Computed values

formula	symmetry	functional	E_f [eV per atom]	lab value
monoclinic lithium yttrium tungstate	P2/c	r2SCAN meta-GGA	-2.7	-
orthorhombic cesium lead tantalum oxide (CsPb2Ta3O10)	Amm2	r2SCAN meta-GGA	-2.6	-
CaO2	Cmce	r2SCAN meta-GGA	-2.1	CaO2 (tetragonal, I4/mmm): formation enthalpy = -659 kJ/mol
hexagonal Sc-Ga compound Sc5Ga3	P6_3/mcm	DFT (PBEsol)	-0.5	formation enthalpy = -475 kJ/mol (give or take 0.021, by high-temperature direct synthesis calorimetry)
tetragonal La-Pd-Ga compound LaPd2Ga2	P4/nmm	r2SCAN meta-GGA	-0.9	-
tetragonal K2TiGeSe4	I-42m	r2SCAN+rVV10	-1.1	-
rhombohedral lithium manganese iron oxide (LiMn2FeO6)	R3	HSE06 hybrid DFT	-1.7	-
rhombohedral bismuth oxide (Bi13O20)	R3	r2SCAN+rVV10	-1.3	-
monoclinic copper nickel oxide (CuNi2O4)	P2/m	r2SCAN meta-GGA	-1.0	-
cubic Au-Tl-Pb compound AuTlPb	F-43m	DFT (PBEsol)	0.0	-
rhombohedral antimony telluride	-	vdW-DF3-opt2	-0.1	formation enthalpy = -56.5 kJ/mol (rhombohedral, 298 K)
orthorhombic tantalum nickel boride (TaNiB2)	Pnma	r2SCAN meta-GGA	-0.7	-
Cs3CdH5	I4/mcm	r2SCAN+rVV10	-0.3	-
tetragonal cesium tin bromide	-	r2SCAN meta-GGA	-1.4	-
tetragonal Hf-Zr-Cu compound HfZrCu	P4/nmm	r2SCAN meta-GGA	-0.1	-
tetragonal Sm2VO4(PO4)	I-4m2	r2SCAN meta-GGA	-3.3	-
ZnHfN2	P3m1	r2SCAN+rVV10	-1.2	-
hexagonal barium silver antimonide (BaAgSb)	P6_3/mmc	r2SCAN meta-GGA	-0.9	-
La2Rh2I	P63/mmc	r2SCAN+rVV10	-1.0	-
CuZr3Te6	C2/m	DFT (PBEsol)	-0.8	-
Na2BeI4	P21	r2SCAN+rVV10	-1.1	-
Li3CuTiSe4	P-42m	r2SCAN+rVV10	-1.1	-
SrPt3P	P4mm	r2SCAN meta-GGA	-0.9	-
cubic cesium nickel hydride (Cs2NiH6)	Fm-3m	r2SCAN+rVV10	-0.3	-
hexagonal lanthanum lutetium fluoride (LaLuF6)	P-6	r2SCAN meta-GGA	-4.4	-
Mo2NH	I41/amd	DFT (PBEsol)	-0.3	-
trigonal potassium aluminum tungstate	P-3m1	r2SCAN meta-GGA	-2.6	-
Cu2TeI	P4mm	r2SCAN+rVV10	-0.1	-
orthorhombic sodium indium tin oxide (NaInSnO4)	Pnma	r2SCAN meta-GGA	-1.9	-
cubic Pr-Au-In compound PrAu2In	Fm-3m	r2SCAN meta-GGA	-0.8	-
orthorhombic potassium zinc oxide (K2ZnO2)	Ibam	r2SCAN+rVV10	-1.5	-
WB2Se3S	Cm	rev-vdW-DF2	-0.4	-